WC run on BeZrIrAl (space group F-43m) (remark: without LO-TO splitting) finished: maximum zone-center phonon frequency (no LO-TO splitting) = 358 1/cm
HSE run on ordered Pb2ZnSe2.5Te0.5 (space group P-3m1) (remark: without LO-TO splitting) finished: maximum zone-center phonon frequency (no LO-TO splitting) = 162 1/cm
r²SCAN run on molybdenum phosphide (space group P63/mmc), +2% biaxial strain in the (0001) plane, other dimensions held (remark: without LO-TO splitting) finished: maximum zone-center phonon frequency (no LO-TO splitting) = 434 1/cm [measured: unstrained MoP (P-6m2): highest zone-centre phonon 409 cm⁻¹ (single crystal, Raman at room temperature)]
DFT-LDA run on AuAlS2 (space group R3m) (remark: without LO-TO splitting) finished: maximum zone-center phonon frequency (no LO-TO splitting) = 467 1/cm
MACE-MPA-0 (machine-learned potential) run on Cd5BeS5Te (space group P3m1) (remark: without LO-TO splitting) finished: maximum zone-center phonon frequency (no LO-TO splitting) = 557 1/cm
r²SCAN run on ScMnSi (space group P4/nmm) (remark: without LO-TO splitting) finished: maximum zone-center phonon frequency (no LO-TO splitting) = 364 1/cm
MACE-MPA-0 (machine-learned potential) run on AgCu3Bi3 (space group I4mm) (remark: without LO-TO splitting) finished: maximum zone-center phonon frequency (no LO-TO splitting) = 139 1/cm
SevenNet-l3i5 (machine-learned potential) run on Ca2ZrBiO6 (space group P21/c) (remark: without LO-TO splitting) finished: maximum zone-center phonon frequency (no LO-TO splitting) = 659 1/cm
PET-MAD-S 1.6 (machine-learned potential) run on SrLi6F8 (space group R-3) (remark: without LO-TO splitting) finished: maximum zone-center phonon frequency (no LO-TO splitting) = 556 1/cm
r²SCAN run on γ-Ba4Ta2O9 (space group P63/m), -1.2% uniaxial strain along [1-100] (remark: without LO-TO splitting) finished: maximum zone-center phonon frequency (no LO-TO splitting) = 807 1/cm
MACE-MPA-0 (machine-learned potential) run on Mo2Co3Si4 (space group Imm2) (remark: without LO-TO splitting) finished: maximum zone-center phonon frequency (no LO-TO splitting) = 340 1/cm
HISS run on ScMn2 (space group Fd-3m) (remark: doubtful; without LO-TO splitting) finished: maximum zone-center phonon frequency (no LO-TO splitting) = 212 1/cm
MACE-MPA-0 (machine-learned potential) run on Ba2LaCoO6 (space group Fm-3m) (remark: without LO-TO splitting) finished: maximum zone-center phonon frequency (no LO-TO splitting) = 545 1/cm
MACE-MPA-0 (machine-learned potential) run on Zr4Ir3RhPt4Zn4 (space group P-43m) (remark: without LO-TO splitting) finished: maximum zone-center phonon frequency (no LO-TO splitting) = 210 1/cm
MACE-MPA-0 (machine-learned potential) run on RuPd3 (space group Pm-3m) (remark: without LO-TO splitting) finished: maximum zone-center phonon frequency (no LO-TO splitting) = 189 1/cm
SevenNet-l3i5 (machine-learned potential) run on Li6Cu2In (space group Immm) (remark: without LO-TO splitting) finished: maximum zone-center phonon frequency (no LO-TO splitting) = 424 1/cm
PET-OMat-S+D3(BJ) (machine-learned potential) run on magnesium indium sulfide (space group R-3m) (remark: without LO-TO splitting) finished: maximum zone-center phonon frequency (no LO-TO splitting) = 396 1/cm
SevenNet-l3i5 (machine-learned potential) run on UWN4 (space group P4/mmm), +1.5% biaxial strain in the (001) plane (remark: without LO-TO splitting) finished: maximum zone-center phonon frequency (no LO-TO splitting) = 649 1/cm
GGA-PBEsol run on Ge2SSe (space group P4/mmm) (remark: without LO-TO splitting) finished: maximum zone-center phonon frequency (no LO-TO splitting) = 131 1/cm
GGA-PBEsol run on NbMo6Cr (space group Cmmm) (remark: without LO-TO splitting) finished: maximum zone-center phonon frequency (no LO-TO splitting) = 282 1/cm
PET-OMat-S (machine-learned potential) run on CoNiC2 (space group Pm) (remark: without LO-TO splitting) finished: maximum zone-center phonon frequency (no LO-TO splitting) = 1145 1/cm
HSE12s run on ScCuAlSn (space group Pmmm) (remark: without LO-TO splitting) finished: maximum zone-center phonon frequency (no LO-TO splitting) = 309 1/cm
GGA-PBEsol run on TaNbMo2 (space group Pmmm), -3% biaxial strain in the (010) plane (remark: without LO-TO splitting) finished: maximum zone-center phonon frequency (no LO-TO splitting) = 278 1/cm
PET-OMat-S (machine-learned potential) run on CsZn4Sb2As (space group P4/mmm) (remark: without LO-TO splitting) finished: maximum zone-center phonon frequency (no LO-TO splitting) = 177 1/cm